Calculated properties

Calculations on CdZrN$_{2}$ in I4$_{1}$/amd, #141 with HSEsol yield a theoretical energy band gap of 1.47 eV. With PBEsol, we obtain for AuNi$_{2}$InSb in P3m1, #156 a C33 of 205.8 GPa, a C44 of 46.22 GPa, a ν$_{VRH}$ of 0.346, a polycrystalline P-wave velocity of 4.181 km s⁻¹, an aggregate shear-wave velocity V$_{S}$ of 2.027 km s⁻¹ and an elastic Debye temperature θ$_{D}$ of 265.4 K. Experimentally, Fe3GeTe2 (P63/mmc) has a saturation moment per atom of 0.7391 μB (2 K, vibrating-sample magnetometry). Calculations on Fe3GeTe2 in P63/mmc with r2SCAN+rVV10 yield a magnetic moment per atom of 1.16 μ_B/atom. With r2SCAN+rVV10, we obtain for ZrSn$_{3}$S$_{7}$Te in P3m1, #156 (+1.6% uniaxial strain along [1-100], other dimensions held) a ⟨d$_{NN}$⟩ of 2.611 Å, a shortest center-to-vertex distance in the Sn coordination polyhedron of 2.585 Å and a distance from Sn to its farthest first-shell neighbor of 2.617 Å. Calculations on RuAs$_{4}$ in C222$_{1}$, #20 with optB88-vdW (remark: doubtful: the gap is so narrow that the bands may be crossed or inverted) yield a theoretical direct band gap of 0.289 eV. With PBEsol, we obtain for Nb$_{2}$Ti$_{4}$Mo$_{3}$ in P$\bar{3}$m1, #164 a V/N of 16.0 Å3/atom. With HISS, we obtain for Co$_{4}$Pd$_{3}$Ni$_{3}$ in P3m1, #156 (-1% uniaxial strain along [11-20]) a theoretical energy band gap of 0.00 eV. With HSE06, we obtain for KMg$_{4}$PAs$_{2}$ in P4/mmm, #123 a theoretical energy band gap of 1.81 eV.